Simulation summary

InSbSeTe2 (space group #44) | PET-MAD-S 1.6 (machine-learned potential) | volume: 29.6 Å³/atom
hexagonal close-packed Mg, at 4 GPa | PBE (remark: without LO-TO splitting) | top optical phonon: 274 cm-1; vs experiment: Mg (hcp, P63/mmc) at ambient pressure: highest zone-centre phonon 7.23 THz (290 K, Γ3+ mode, from force-constant fit to measured phonon data)
Nb3AlC2 (space group #194), -1% uniaxial strain along [0001] | PBEsol | density of states within about 0.4 eV of the Fermi level: 0.299 states/eV per atom | energy relative to the unstrained cell: 1.105 meV/atom | uniaxial stress, positive in tension: -2.857 GPa
GaB3N2As2 (space group #156) | GFN1-xTB (tight binding) (remark: without LO-TO splitting) | top optical phonon: 800 cm-1
MgZnGe2O6 (space group Pmc21) | HSE06@PBE | calculated smallest direct gap: 3.844 eV
TiP-type HfP (space group #194) | PBEsol | volume: 17.6 Å³/atom
SnHfSi2O8 (space group Pmmm) | MACE-MPA-0 (machine-learned potential) (remark: without LO-TO splitting) | top optical phonon: 822 cm-1
rhombohedral LaAlO3 (space group R-3c), +1.6% uniaxial strain along [1-100] | PBE | volume: 11.3 Å³/atom; vs experiment: unstrained LaAlO3 (R-3c): volume 11.05 Å³/atom (diffraction)